According to r²SCAN, Ba2Pd4GaSn in P-3m1 has a principal EFG component V_zz at the Ba site of -15.2 ×10²¹ V/m², an asymmetry parameter η of the Ba EFG tensor of 0.00, a size of the Ba NMR quadrupolar coupling C_Q of 86.8 MHz, a highest Ba NQR frequency of 43.4 MHz, a principal EFG component V_zz at the Ga site of 10.1 ×10²¹ V/m² and an asymmetry parameter η of the Ga EFG tensor of 0.00.
According to r²SCAN, WFe2Ni2 in C2/m has an imaginary part of the dielectric constant due to interband transitions at 3 eV of 26 and an imaginary part of the dielectric constant due to interband transitions at 5 eV of 9.6.
At the r²SCAN level, AcMgH5 in Cmcm shows a volume of 10.8 Å³ per atom.
According to r²SCAN, Fr2YbF4 in I4/mmm has a L* of 24, an a* of -3, a b* coordinate in CIELAB colour space of -9 and a CIE 1976 a,b chroma of 10.
According to r2SCAN+rVV10, C14H10ClNO6 in P-1 has a size of the Cl NMR quadrupolar coupling C_Q of 69.3 MHz and a highest Cl NQR frequency of 34.7 MHz.
According to r²SCAN, C4H4N6S2 in C2/c has a r²SCAN energy gap without spin-orbit interaction of 3.74 eV.
At the r²SCAN level, RuIr7 in Fm-3m shows a formation energy from the elements of -0.03 eV atom⁻¹.
Experiment gives ZnCoFe4O8 (alloy, Fd-3m) a band gap of 1.31 eV (diffuse reflectance). According to HSE06, ZnCoFe4O8 in R3m has a calculated E_gap of 2.09 eV.
According to r²SCAN, V6Ni16Si7 in Fm-3m has a formation energy from the elements of -0.50 eV atom⁻¹.
According to r2SCAN+rVV10, Tl3PbPu2S6 in C2/m has a first-neighbor distance r(Pu–S) of 2.73 angstrom, a first-neighbor distance r(Pb–S) of 2.93 angstrom and a first-neighbor distance r(Tl–S) of 3.12 angstrom.
At the r²SCAN level, Y3Ag3Ge2Si in P-62m shows a volume of 20.4 Å³ per atom.
According to HSE06, ZrRuIrAl in F-43m has a calculated E_g^dir of 0.74 eV, a calculated band gap including spin-orbit coupling of 0.60 eV and a calculated E_g^dir (with SOC) of 0.66 eV.
According to r2SCAN shifted to the HSE06 gap, NaMgP in P4/nmm has a n(E ⊥ c) at 589 nm of 2.83 and a c-axis refractive index at 589 nm of 2.73.
According to r2SCAN+rVV10, Sr6N3I2Cl in P-3m1 has a modulus of elasticity in shear of 31.3 GPa, a Young modulus of 77.9 GPa, a negative ratio of transverse to axial strain of 0.24, a mass density of 4.69 g cm⁻³, a K of 50.6 GPa and a universal anisotropy index A^U of 0.21.
At the r²SCAN level, ZrTiCuZn in Pma2 shows a formation energy from the elements of -0.18 eV atom⁻¹.
At the r²SCAN level, CaPdAlGe2 in I-4m2 shows a mean Bader atomic volume of calcium of 13.8 Å3, a mean Bader atomic volume of palladium of 21.7 Å3, a mean Bader atomic volume of aluminum of 8.4 Å3 and a mean Bader atomic volume of germanium of 24.8 Å3.
According to r²SCAN, La3CoZn in C2/m has an electron occupation of the 5d subshell per lanthanum atom of 2.5, a band center ε_5d − E_F of occupied La states of -1.50 eV, an electron occupation of the 4f subshell per lanthanum atom of 0.2, a band center ε_4f − E_F of occupied La states of -1.18 eV, an electron occupation of the 3d subshell per cobalt atom of 7.9 and a band center ε_3d − E_F of occupied Co states of -1.71 eV.
According to r²SCAN, KMgAlH6 in P312 has an electron occupation of the 3p subshell per potassium atom of 6.0, an occupied K 3p band centre relative to the VBM of -12.46 eV, an electron occupation of the 3p subshell per aluminum atom of 2.1, an occupied Al 3p band centre relative to the VBM of -2.68 eV, an electron occupation of the 1s subshell per hydrogen atom of 1.4 and an occupied H 1s band centre relative to the VBM of -1.84 eV.
At the r²SCAN level, Hf2TiO6 in P42/mnm shows a hole effective mass in the ab plane of 2.0 m_e and a hole effective mass along the c axis of 2.3 m_e.
At the r²SCAN level, ThCr2Si2-type SrPd2Sb2 in I4/mmm shows a first-neighbor distance r(Pd–Sb) of 2.67 angstrom and a first-neighbor distance r(Sr–Sb) of 3.60 angstrom.
At the r²SCAN level, SrCaCu10 in Pmmm shows a hyperbolic bandwidth of 0.00 eV and an interband ε_2 averaged over 800–2500 nm of 25.
At the r²SCAN level, LaRu4Ge6 in I-42m shows a mean Bader atomic volume of lanthanum of 20.5 Å3, a mean Bader atomic volume of ruthenium of 17.5 Å3 and a mean Bader atomic volume of germanium of 17.5 Å3.
At the r2SCAN + SOC level, RbLiSiH6 in P312 shows a valence-band spin splitting of 0.00 meV and a SOC-induced conduction-band spin splitting of 0.00 meV.
According to r²SCAN, Yb3Ni7B2 in P63/mmc has an average Bader charge of Yb of 1.30 e, an average Bader charge of Ni of -0.47 e and an average Bader charge of B of -0.32 e.